First-principles data

Task: estimate the TM result for ordered In₀.₆Ga₀.₄P₀.₂Sb₀.₈ (Imm2) (remark: doubtful: it includes the strain energy of another functional's geometry).
Answer: heat of formation 0.0 eV/atom

Task: estimate the r2SCAN result for Ti2Hf2O7 (C2/m) (on the lattice of Lu2Hf2O7).
Answer: onset energy of strong light absorption (abs. coeff. 10/μm) 4.272 eV, spectral reflectance at 589 nm 11.68 %, real refractive index (589 nm) 2.037, optical constant k at λ = 589 nm 0.037, real refractive index (193 nm) 2.256 and optical constant k at λ = 193 nm 0.973

Task: estimate the HSEsol result for TiFe5 (F-43m) (remark: doubtful).
Answer: theoretical VBM–CBM gap 0.0 eV

Q: What does PBEsol give for V2MoO6 (P-31m) (+1.2% biaxial strain in the (0001) plane)?
A: The net magnetic moment μ is 0.4 μB per atom.

Task: estimate the PBEsol result for RuMnSi₂ (P2₁).
Answer: density of states within about 0.2 eV of the Fermi energy 0.624 states/eV per atom, spin polarisation in the vicinity of the Fermi level -37.15 % and largest atomic spin magnetic moment 0.859 μB

Q: What does HSE06 give for MgCaRb₂Sb₂ (P4̄m2) (at the lattice parameters of Rb₂CaMgBi₂)?
A: The theoretical VBM–CBM gap is 1.6 eV.

Task: estimate the PBEsol result for BiSc₂LiO₆ (R3) (R3 chemical order, 12% hetero-pairs).
Answer: θ_D^el 434.8 K

Task: estimate the PBEsol result for Zr₃Ba₄Se₁₀ (I4/mmm) (at the lattice parameters of Ba₄Zr₃S₁₀).
Answer: density of states within about 0.4 eV of the Fermi energy 0.159 states/eV per atom

Task: estimate the PBEsol+D3(BJ)-ATM result for Sn₃GaPd₂Sc₃ (P6̄).
Answer: heat of formation -0.8 eV/atom

Task: estimate the EAM (force field) result for CoAg₄ (Ibam).
Answer: average volume per atom 17 Å^3/atom

Q: What does r2SCAN give for Ga₂MgSrBaAs₄ (Cm)?
A: The a is 15.85 Å, the b is 4.037 Å, the cell parameter along the c axis is 7.436 Å, the crystal density is 5.078 g/cm³, the mean NN distance is 2.668 Å and the conventional unit-cell parameter β is 108.8 degrees.

Task: estimate the r2SCAN result for chalcopyrite cadmium germanium arsenide ((100) biaxial strain, ε = -1.2%) (remark: doubtful: the gap is so narrow that the bands may be crossed or inverted).
Answer: theoretical smallest direct gap 0.118 eV
In the lab, unstrained CdGeAs2 (I-42d) shows a band gap of 0.53 eV.

Q: What does r2SCAN give for InYN₂ (C2/m)?
A: The theoretical smallest direct gap is 1.842 eV.

Q: What does AM05 give for Ni₅Co (P4/mmm) (remark: doubtful: it includes the strain energy of another functional's geometry)?
A: The heat of formation is 0.0 eV/atom.

Q: What does PBEsol+DMFT give for Hf₂CuZnO₆ (R3)?
A: The max. long-lived d moment (PM state) is 0.930 μB and the largest instantaneous d-shell moment m_inst is 0.971 μB.

Q: What does r2SCAN0+SOC give for InAlAs2 (P3m1) (on the lattice of GaAlAs2)?
A: The theoretical smallest direct gap is 2.341 eV.

Task: estimate the PBEsol result for Ga₂Co₄TaMg (P4/mmm).
Answer: spectral reflectance at 589 nm 51.10 %, real refractive index (589 nm) 3.231 and real refractive index (193 nm) 1.968

Q: What does SCAN give for Co₃Ti₃Ge₂Si (P6̄2m)?
A: The density of states within about 0.2 eV of the Fermi energy is 0.605 states/eV per atom, the spin polarisation in the vicinity of the Fermi level is 13.30 % and the largest atomic spin magnetic moment is 0.499 μB.

Task: estimate the r2SCAN result for ordered Ca₂AsBr₀.₅I₀.₅ (R3̄m).
Answer: average volume per atom 30 Å^3/atom

Q: What does PBEsol give for ordered In₀.₈Al₀.₂P₀.₄Sb₀.₆ (C2)?
A: The density of states within about 0.2 eV of the Fermi energy is 0.406 states/eV per atom.

Task: estimate the r2SCAN result for Cu₃Pt₂Ir (Pmmm).
Answer: θ_D^el 296.5 K

Q: What does HSE06 give for Nb₆Mg₃O₁₁ (P3̄m1) ((101̄0) biaxial strain, ε = +0.75%)?
A: The theoretical VBM–CBM gap is 1.2 eV.

Q: What does r2SCAN give for Ca2LaNbO6 (P21/c) (+1% uniaxial strain along [001])?
A: The average volume per atom is 14 Å^3/atom.

Q: What does r2SCAN give for ordered Cs₂Zn₀.₅Cd₀.₅SbH (Pm) (uniaxial ε_[001] = +1%, ε_⊥ = 0)?
A: The E(ε) − E(0) is 0.174 meV per atom and the uniaxial stress (tension positive) is 0.172 GPa.

Task: estimate the r2SCAN result for Cr₂CN (Ama2).
Answer: average volume per atom 8 Å^3/atom

Task: estimate the TASK result for BiYC₃N₆ (Cm).
Answer: harmonic mean of the directional hole effective masses 0.356 m₀ and median optical transition energy 6.770 eV

Task: estimate the MACE-MPA-0 (machine-learned potential) result for Sn₂Cu₃Co₃ (Pmmm) (-1% uniaxial deformation along [010]).
Answer: average volume per atom 13 Å^3/atom

Task: estimate the r2SCAN result for PbInAu₄Ag₂Mg₄ (P2/m).
Answer: average volume per atom 19 Å^3/atom

Q: What does r2SCAN give for TiFe2Ga (Fm-3m) (-1.5% biaxial strain in the (001) plane) (remark: doubtful: the cells may differ in a second way, such as a distortion that only some of them made, so their differences needn't come from the stated change)?
A: The density of states within about 0.2 eV of the Fermi energy is 0.744 states/eV per atom.

Q: What does r2SCANh give for Ruddlesden-Popper strontium orthostannate (I4/mmm) (under 6 GPa pressure)?
A: The theoretical smallest direct gap is 5.253 eV.
Experiment gives Sr2SnO4 (Cmce) at ambient pressure an optical gap of 4.6 eV (roughly, at an unstated temperature, by optical absorption).

Q: What does HSE06+D3 give for In₆TeSe₂S₃ (P3m1) (uniaxial ε_[112̄0] = -3%, ε_⊥ = 0)?
A: The theoretical smallest direct gap is 0.557 eV, the E(ε) − E(0) is 6.340 meV per atom and the uniaxial stress (tension positive) is -2.340 GPa.

Q: What does PBEsol give for Ni₂Au₃Sr (P6/mmm)?
A: The heat of formation is -0.3 eV/atom.